r2SCAN predicts that RhIrIn6 in Cmmm has a bulk modulus of 92 GPa.
r2SCAN gives tetragonal SrLi2SiSe4 in I-42m a bulk modulus of 39 GPa.
r2SCAN predicts that orthorhombic Co10BaAs6 in Pnma has a bulk modulus of 124 GPa.
r2SCAN gives orthorhombic Y2Li2Ge3 in Cmcm a bulk modulus of 70 GPa.
r2SCAN gives trigonal AlGa2PtPd in P3m1 a bulk modulus of 146 GPa.
r2SCAN gives CdTi2O5 in Cmcm a bulk modulus of 173 GPa.
r2SCAN gives rhombohedral Sn2Hf4N3 in R-3m a bulk modulus of 143 GPa.
r2SCAN gives orthorhombic PbTlZr16C8Te6 in Amm2 a bulk modulus of 135 GPa.
r²SCAN+U predicts that Li2FeAlO4 in C2221 has a bulk modulus of 92 GPa.
r2SCAN gives ZnAl2As2Te in Pmn21 a bulk modulus of 66 GPa.
r²SCAN+rVV10 predicts that rhombohedral AgYCa2AsBr5 in R-3m has a bulk modulus of 22 GPa.
r²SCAN+rVV10 gives rhombohedral silver antimony diselenide (AgSbSe2) in R-3m a bulk modulus of 69 GPa.
LDA gives cubic SnPd6Y in Fm-3m a bulk modulus of 179 GPa.
r2SCAN predicts that tetragonal PtNiGe in P4/nmm has a bulk modulus of 204 GPa.
r2SCAN gives HfW2O8 in P213 a bulk modulus of 103 GPa. When HfW2O8 (P213) is measured, the bulk modulus is 69 GPa (α, 298 K).
r2SCAN gives monoclinic ordered SiTe0.25Se1.75 in P2 a bulk modulus of 23 GPa.
r2SCAN gives Mg8Al16O31 in R3m a bulk modulus of 192 GPa.
r2SCAN predicts that cubic ZrCe3O8 in Pm-3m has a bulk modulus of 206 GPa.
r²SCAN+U+rVV10 gives monoclinic Mo3MgF20 in P21/c a bulk modulus of 15 GPa.
r2SCAN gives kravtsovite (Ag2PdS) a bulk modulus of 84 GPa.
r2SCAN predicts that triclinic MoTa8Sr15O24N8 in P1 has a bulk modulus of 124 GPa.
r2SCAN predicts that tetragonal W4NiCuO11Te2 in I-4m2 has a bulk modulus of 133 GPa.
r2SCAN gives tetragonal Re2Nb3Sb2 in I4/mmm a bulk modulus of 52 GPa.
r2SCAN gives rhombohedral Hf5Sc2RbN8 in R-3m a bulk modulus of 194 GPa.
r2SCAN gives rhombohedral Zr2Sc4CsN7 in R-3m a bulk modulus of 168 GPa.
r2SCAN predicts that monoclinic In2PbCaNa4SeS7 in Pm has a bulk modulus of 46 GPa.
r2SCAN predicts that hexagonal Rh3Ni3LuAs4 in P-6m2 has a bulk modulus of 179 GPa.
r²SCAN+U gives Mn2Sb2O7 in Fd-3m a bulk modulus of 174 GPa.
r²SCAN+rVV10 predicts that 2H-NbS2 in P63/mmc has a bulk modulus of 51 GPa. In the lab, NbS2 (phase not stated) shows a bulk modulus of 57 GPa.
r²SCAN+rVV10 gives monoclinic ordered GeTe0.5Se0.5 in C2/m a bulk modulus of 29 GPa. In the lab, GeTe0.5Se0.5 (alloy, R3m) shows a bulk modulus of 43 GPa (synchrotron powder XRD in a diamond anvil cell).
r2SCAN predicts that tetragonal Os2LaGe2 in I4/mmm has a bulk modulus of 136 GPa.
r2SCAN gives triclinic Cu4NaO5 in P-1 a bulk modulus of 91 GPa.